Computed values

Compound & Space group & System & Theory & Work function [eV] & experiment \\
\hline
HfTaP$_2$ & Pmmn & (111)-oriented surface & DFT-r2SCAN & 4.2 & - \\
Y3SnN & P63/mmc & (10-10) surface & DFT-r2SCAN & 3.8 & - \\
MgNbRhZn & F$\bar{4}$3m & (110)-oriented surface & DFT-r2SCAN & 3.9 & - \\
Ba$_2$PdHO$_2$ & Immm & (110)-oriented surface & r2SCAN+rVV10 & 2.1 & - \\
anti-CdCl2-type Y$_2$C & - & (10$\bar{1}$7)-oriented surface & r2SCAN+rVV10 & 2.9 & Y2C (R-3m): work function 2.9 eV (polycrystal, photoelectron spectroscopy) \\
MnRhGe & Pnma & (100)-oriented surface & DFT-r2SCAN & 4.1 & - \\
ZrIrPt$_2$ & P4/mmm & (111)-oriented surface & DFT-r2SCAN & 5.0 & - \\
PtAlSi & P4$_2$/mmc & (112)-oriented surface & DFT-r2SCAN & 4.8 & - \\
TiPd4Zn3 & I4/mmm & (112) surface & DFT-r2SCAN & 4.4 & - \\
CuAl & Pmma & (100)-oriented surface & DFT-r2SCAN & 4.5 & - \\
VO$_2$(B) & C2/m & (110)-oriented surface & DFT-r2SCAN & 5.1 & VO2 (P21/c): work function 4.81 eV \\
Tm2Ni3Si5 & Ibam & (121) surface, no spin & DFT-r2SCAN & 3.4 & - \\
NiCoN & P4/mmm & (110)-oriented surface & DFT-r2SCAN & 4.7 & - \\
Au$_3$Al$_8$ & Cmmm & (130)-oriented surface & DFT-r2SCAN & 4.2 & - \\
VW & Cmmm & (131)-oriented surface & DFT-r2SCAN & 4.9 & - \\
TaMoC$_2$ & P6$_3$/mmc & (10$\bar{1}$0)-oriented surface & DFT-r2SCAN & 4.9 & - \\